IrBa2O4 in I4/mmm, [110] axis strained by -1.5%, remaining dimensions unchanged
functional: HSE06 hybrid DFT
density of states N(E) averaged over approximately EF ± 0.2 eV: 0.379 states/eV per atom
strain energy per atom: 2.620 meV atom⁻¹
uniaxial stress σ (positive in tension): -3.849 GPa

NiAs-type NbS in P63/mmc, +1.5% biaxial strain in the (10-10) plane
functional: vdW-DF3-opt1
density of states N(E) averaged over approximately EF ± 0.2 eV: 0.690 states/eV per atom
Fermi-surface average of vF: 5.033 10⁵ m/s
strain energy per atom: 5.940 meV atom⁻¹
mean in-plane stress σ∥ (positive = tensile): 4.329 GPa

L12 Pd3Au in Pm-3m
functional: DFT (PBEsol)
density of states N(E) averaged over approximately EF ± 0.2 eV: 1.352 states/eV per atom
direction-averaged Drude plasma frequency: 6.499 eV
mean ρ0 × λ over crystal directions: 6.380 10⁻¹⁶ Ω m²

Zr4N3 in Cmmm, using the Ti4N3 cell parameters
functional: HSE06 hybrid DFT
density of states N(E) averaged over approximately EF ± 0.2 eV: 0.306 states/eV per atom

Bi2Fe in I4/mcm
functional: PBEsol+SOC
density of states N(E) averaged over approximately EF ± 0.2 eV: 0.940 states/eV per atom
max. atomic spin moment ms: 2.461 μB
maximum absolute local orbital moment: 0.213 μB

CuAuPt4 in P4/mmm
functional: r2SCAN meta-GGA
density of states N(E) averaged over approximately EF ± 0.2 eV: 1.159 states/eV per atom
direction-averaged Drude plasma frequency: 6.214 eV
unscreened plasma energy in the basal plane: 6.671 eV
c-axis Drude plasma frequency: 5.179 eV
mean ρ0 × λ over crystal directions: 6.560 10⁻¹⁶ Ω m²
basal-plane ρλ: 5.905 10⁻¹⁶ Ω m²

Ru2Mo2CN in Pm
functional: vdW-DF2
density of states N(E) averaged over approximately EF ± 0.2 eV: 0.630 states/eV per atom

V6AlSn in Pm-3
functional: PBEsol+SOC
density of states N(E) averaged over approximately EF ± 0.2 eV: 1.788 states/eV per atom

Nb2CoSi2 in Immm
functional: MS-PBEl
density of states N(E) averaged over approximately EF ± 0.2 eV: 0.610 states/eV per atom

Nb2Mo2CN3 in Pmm2
functional: DFT-LDA
density of states N(E) averaged over approximately EF ± 0.2 eV: 0.274 states/eV per atom

Hf5ZrGa2N2 in Amm2
functional: rev-vdW-DF2
density of states N(E) averaged over approximately EF ± 0.2 eV: 0.518 states/eV per atom

TlTa3 in P4/mmm, P = 4.5 GPa
functional: vdW-DF3-opt1
density of states N(E) averaged over approximately EF ± 0.2 eV: 0.522 states/eV per atom
Fermi-surface average of vF: 3.658 10⁵ m/s

CuHfSc2 in P4/mmm, uniaxial [001] strain of +0.5%
functional: HSE06 hybrid DFT
density of states N(E) averaged over approximately EF ± 0.2 eV: 0.901 states/eV per atom
Fermi-surface average of vF: 3.023 10⁵ m/s
strain energy per atom: 0.223 meV atom⁻¹
uniaxial stress σ (positive in tension): 0.522 GPa

NiYAs in P63mc, using the YPdAs cell parameters
functional: WC
density of states N(E) averaged over approximately EF ± 0.2 eV: 0.407 states/eV per atom

hexagonal tungsten carbide in P-6m2, uniaxial [0001] strain of +0.8%
functional: r2SCAN meta-GGA
density of states N(E) averaged over approximately EF ± 0.2 eV: 0.127 states/eV per atom
strain energy per atom: 1.930 meV atom⁻¹
uniaxial stress σ (positive in tension): 7.351 GPa

Y4PSb3 in Cmmm, using the Sc4PSb3 cell parameters
functional: LDA+U
density of states N(E) averaged over approximately EF ± 0.2 eV: 0.165 states/eV per atom

TiPtS2Te2 in P3m1, on the lattice of SnPtS2Te2
functional: r²SCAN+rVV10
remark: doubtful: it relaxed to a cell whose proportions differ from the given one's by over 8%
density of states N(E) averaged over approximately EF ± 0.2 eV: 0.727 states/eV per atom

copper, uniaxial [001] strain of +2%
functional: r²SCAN+D3(BJ)-ATM
density of states N(E) averaged over approximately EF ± 0.2 eV: 0.284 states/eV per atom
Fermi-surface average of vF: 11.43 10⁵ m/s
direction-averaged Drude plasma frequency: 9.307 eV
unscreened plasma energy in the basal plane: 9.300 eV
c-axis Drude plasma frequency: 9.321 eV
mean ρ0 × λ over crystal directions: 6.531 10⁻¹⁶ Ω m²
experiment: unstrained Cu (Fm-3m): plasma energy = 8.88 eV (Drude fit to measured dielectric function), plasma energy = 8.76 eV (Drude fit to optical data), plasma energy = 8.8 eV (by fitting optical data)

Zr2GaC in P63/mmc
functional: HISS
density of states N(E) averaged over approximately EF ± 0.2 eV: 0.232 states/eV per atom

TiIrCoAl in F-43m
functional: MN12-SX
density of states N(E) averaged over approximately EF ± 0.2 eV: 0.190 states/eV per atom
electron spin polarization in an energy window around EF: 100 %
max. atomic spin moment ms: 1.594 μB

CuLa2O2 in I4/mmm
functional: mBEEF
density of states N(E) averaged over approximately EF ± 0.2 eV: 0.353 states/eV per atom

ZnRh2Hf in P4/mmm
functional: r²SCAN+SOC
density of states N(E) averaged over approximately EF ± 0.2 eV: 0.140 states/eV per atom

Ru3HfB in Pm-3m
functional: MS2
density of states N(E) averaged over approximately EF ± 0.2 eV: 0.383 states/eV per atom

LaZrGe in P4/nmm
functional: HSE06 hybrid DFT
density of states N(E) averaged over approximately EF ± 0.2 eV: 0.894 states/eV per atom